Simulation summary

Within r²SCAN+D3(BJ), Se [P21/c] is found to have a shortest interatomic distance involving Se of 2.335 Å.
Within MACE-MPA-0 (machine-learned potential), NbLaBa2O6 [C2/m] is found to have a GH of 43.29 GPa, a polycrystalline Young's modulus (Hill) of 115.8 GPa, a Poisson's ratio (Hill) of 0.338, a polycrystalline longitudinal sound velocity of 5.425 km s⁻¹, a transverse sound velocity vt of the polycrystalline aggregate of 2.686 km s⁻¹ and a Debye temperature derived from elastic moduli of 351.4 K.
In the lab, unstrained TlPO3 (P-421c) shows a = 7.635, c = 11.087 Å. TlPO3 (thallium metaphosphate) [P-421c] (-0.5% uniaxial deformation along [001]) was studied in DFT (PBEsol), where its lattice parameter along the a axis equals 7.593 Å, its cell parameter along the c axis equals 11.02 Å, its mass per unit volume equals 5.926 g/cm3, its mean nearest-neighbor separation equals 1.774 Å, its min. P–1NN distance equals 1.497 Å and its distance from phosphorus to the furthest atom in its first coordination sphere equals 1.626 Å.
Experimentally, unstrained ScSe (Fm-3m) has a volume of 20.09 Å³/atom (diffraction). rock-salt scandium monoselenide [Fm-3m] (+1.6% uniaxial deformation along [111]) was studied in DFT (PBE), where its average volume per atom equals 20.7 Å³ per atom.